Y2Sc4AlGaN8 (Cmmm) by DFT-PBEsol => bulk elastic modulus 197 GPa
C2PbSi (P3m1), (11-20) surface, 5.1 Å thick film by rSCAN => VBM depth below vacuum 4.81 eV
CoNiSi4 (P4/mmm) by SCAN (remark: doubtful) => density of states within about 0.4 eV of the Fermi energy 0.186 states/eV per atom
AsCs3I9Sb (P3m1), neutral interstitial hydrogen, periodic cell with 28 atoms by DFT-PBE => maximum host-atom displacement 0.932 Å
AgAlCo (I4mm), neutral silver vacancy, 27-atom cell, chemical potentials of the pure elements by PET-OMat-S (machine-learned potential) => formation enthalpy 1.13 eV
zinc-blende CdSe by DFT-r2SCAN => ΔHf -0.76 eV atom⁻¹ [measured: CdSe (P63mc): formation enthalpy -144.4 kJ/mol (298 K, third-law analysis of optical vapour pressures and published emf data)]
C2SiTi (P63mc) by DFT-PBE => a 3.237 Å, c-axis lattice parameter 10.42 Å, calculated density 3.511 g/cc, mean nearest-neighbor separation 1.925 Å, minimum nearest-neighbour distance 1.886 Å
VTaC2 (R-3m), W substituting for V, 14.3% W by PBE+rVV10L => density of states within about 0.4 eV of the Fermi energy 0.406 states/eV per atom
C5GeSi6 (C2) by PET-OMat-S (machine-learned potential) => alloy formation enthalpy from the Imm2 parent compounds SiGe and SiC 60.46 meV atom⁻¹
Ga8SSe6Te (Cm) by r2SCAN+D3(BJ) => average distance d_avg from Te to the 3 nearest atoms 2.604 Å, average distance d_avg from S to the 3 nearest atoms 2.373 Å
orthorhombic InS by DFT-PBEsol => calculated Eg 0.79 eV [measured: band gap 1.9 eV (single crystal, 300 K, optical measurements)]
InGaSSe (P3m1), sheet, 3 layers by PBE+D3(BJ) => cleavage energy 0.37 J m⁻²